DFT results

Calculations on the (100) surface of NbPt [Pmma] (9.2 Å film) with HSE06 yield a work function of 4.67 eV.
Calculations on the ZnNbSc2(110) surface [P4/mmm, No. 123] (slab thickness = 8.7 Å) with HSE03 yield a work function of 3.80 eV.
With HSE06, we obtain for Al8PAs5Sb2 [Cm, No. 8] a theoretical widest DOS gap near the Fermi level E_F of 1.513 eV and a theoretical E_gap (HOMO-LUMO) of 1.513 eV.
With PBEsol, we obtain for MnFe4Si7 [I4/mmm, No. 139] (intermediate pair) a near-Fermi-level density of states (DOS, window half-width ≈ 0.4 eV) of 0.446 states/eV per atom, a spin polarization near the Fermi level of 17.01 %, a total magnetic moment per cell of 7.679 μ_B, a largest local magnetic moment (spin contribution) of 2.956 μ_B and a binding energy E_b of the defect pair (negative for attraction) of 0.506 eV.
With LDA, we obtain for Br substituting for Te (site 1 of 2) in Sc4AsTe3 [I4/mmm] (1 in 12) (remark: doubtful: it includes the strain energy of another functional's geometry) a substitution energy of 0.03 eV.
With r²SCAN+SOC, we obtain for In2Al3P4Sb [Cm] a harmonic average of the effective mass of holes over crystal directions of 0.275 m0.
Calculations on AlGa2ScN4 [Pm, No. 6] with PBEsol (remark: doubtful) yield a harmonic average of the effective mass of holes over crystal directions of 0.631 m0.
Calculations on a neutral Pd vacancy in Rb2PdF3Br [Amm2] (28-atom cell) with r2SCAN yield a mean radial shift ⟨Δr⟩ of the defect's first neighbours (negative if inward) of 0.418 angstrom and a maximum change in position of a host atom of 0.854 angstrom.
With r2SCAN, we obtain for neutral antisite Mo on the Ta sublattice (Mo_Ta) (site 2 of 3) in Mo3Ta3Hf2C8 [P1, No. 1] (32-site supercell) (remark: doubtful: the cells may differ in a second way, such as a distortion that only some of them made, so their differences needn't come from the stated change) a near-Fermi-level density of states (DOS, window half-width ≈ 0.4 eV) of 0.284 states/eV per atom.
Calculations on the (001) surface of Ti2Se [C2/m] (9.1 Å film) with HSE06 yield a work function of 3.38 eV.
With HSE06, we obtain for ZrY5Sb6 [C2/m, No. 12] a near-Fermi-level density of states (DOS, window half-width ≈ 0.4 eV) of 0.216 states/eV per atom.
With HSE06, we obtain for Al substituting for B in CaB12Sn [Fm-3m] (1 in 48) (remark: doubtful: the cell isn't fully relaxed) a theoretical widest DOS gap near the Fermi level E_F of 0.499 eV and a theoretical E_gap (HOMO-LUMO) of 0.499 eV.
With PBEsol, we obtain for a Sn atom occupying an Al lattice site (Sn_Al) (site 4 of 4) in Al2BP2As [P3m1, No. 156] (substitution level 1/16) (remark: doubtful) a substitution energy of 1.75 eV.
Calculations on inverse Heusler CoFe2Si with r2SCAN yield a total magnetic moment per atom of 1.29 μ_B/atom. Measurements on CoFe2Si (F-43m) find a saturation moment per atom of 1.248 μB (inverse Heusler Xa (Hg2CuTi type)).
Calculations on an In atom occupying a Pb lattice site (In_Pb) in Pb3Zr5Sb [P63/mcm, No. 193] (substitution level 1/12) with LDA yield a near-Fermi-level density of states (DOS, window half-width ≈ 0.4 eV) of 0.561 states/eV per atom.
With r2SCAN, we obtain for Hf5ZrCu10 [I4mm] a near-Fermi-level density of states (DOS, window half-width ≈ 0.4 eV) of 0.540 states/eV per atom and a formation energy referenced to the P4/mmm phases of Zr3Cu5 and Hf3Cu5 of -1.799 meV/atom.
With r2SCAN, we obtain for a neutral C vacancy defect (Vac_C) in ScLaC [Pmmn, No. 59] (36-atom cell, μ_i = μ_i(pure element)) a formation energy of 1.60 eV.
With WC, we obtain for Al substituting for Sn in a sheet of SnPtSe4 (25% Al) a theoretical widest DOS gap near the Fermi level E_F of 0.755 eV and a theoretical E_gap (HOMO-LUMO) of 0.000 eV.
With r2SCAN, we obtain for a (001) film of MoCo2 (about 8 Å thick ({0001} on the underlying hexagonal axes), with Al for the outermost Co) a total magnetic moment per atom of 0.39 μ_B/atom.
Calculations on a neutral C interstitial (C_i) in Ge6C [R3m, No. 160] (42-site supercell) with PBEsol yield a near-Fermi-level density of states (DOS, window half-width ≈ 0.4 eV) of 0.120 states/eV per atom.
Calculations on RbMnAs [P4/nmm] with r2SCAN (remark: doubtful: this method may have relaxed the cell to another structure than the given one) yield a near-Fermi-level density of states (DOS, window half-width ≈ 0.4 eV) of 0.324 states/eV per atom and a largest local magnetic moment (spin contribution) of 3.781 μ_B. In experiments on it, the ordered moment is 4.05 μB (for Mn, at 10.6 K, by neutron diffraction).
Calculations on a vanadium atom occupying a Fe lattice site in L12 PtFe3 [Pm-3m, No. 221] (substitution level 1/24) with mBEEF (remark: doubtful) yield a near-Fermi-level density of states (DOS, window half-width ≈ 0.4 eV) of 0.839 states/eV per atom, a spin polarization near the Fermi level of -67.51 %, a total magnetic moment per cell of 66.28 μ_B and a largest local magnetic moment (spin contribution) of 2.955 μ_B.
With WC, we obtain for a Sb atom occupying a Sn lattice site (Sb_Sn) in Sn2AuLa5 [Pbam, No. 55] (12.5% Sb doping) a near-Fermi-level density of states (DOS, window half-width ≈ 0.4 eV) of 1.076 states/eV per atom.
With PBEsol, we obtain for a neutral Zn vacancy defect (Vac_Zn) (next to 7 Pt, 1 Rh and 4 Zn) in Zn6Pt5Rh [P2/m, No. 10] (24-site supercell) a near-Fermi-level density of states (DOS, window half-width ≈ 0.4 eV) of 0.340 states/eV per atom.
Calculations on the (100) surface of Pd2Au5Ag2 [C2/m] (8.5 Å film) with HISS yield a near-Fermi-level density of states (DOS, window half-width ≈ 0.2 eV) of 0.188 states/eV per atom.
Calculations on NbTa3Zr2N2 [P4mm, No. 99] with r²SCAN+D3(BJ)-ATM yield a near-Fermi-level density of states (DOS, window half-width ≈ 0.4 eV) of 0.617 states/eV per atom and a formation energy referenced to the P4/nmm phases of ZrNb2N and ZrTa2N of 0.395 meV/atom.
Calculations on Y2Sb [I4/mmm, No. 139] with LDA yield a near-Fermi-level density of states (DOS, window half-width ≈ 0.4 eV) of 1.095 states/eV per atom.
With LDA, we obtain for AsSeCl [P3m1, No. 156] a harmonic average of the effective mass of holes over crystal directions of 0.781 m0.
With HSE06, we obtain for the (100) surface of AgInS2 [Pna21] (3.5 Å film) a surface energy σ of 0.30 J m⁻².
Calculations on the Al2Ga2YLa(11-20) surface [P-3m1, No. 164] (slab thickness = 8.6 Å) with rMS-RPBEl (remark: doubtful: it includes the strain energy of another functional's geometry) yield a surface energy σ of 1.20 J m⁻².
With PBEsol, we obtain for NaBC [P63/mmc, No. 194] an average volume per atom of 9.5 Å³ per atom.
With PBEsol, we obtain for the MoY6Sb2(10-10) surface [P-62m, No. 189] (slab thickness = 14.0 Å) a work function of 3.02 eV.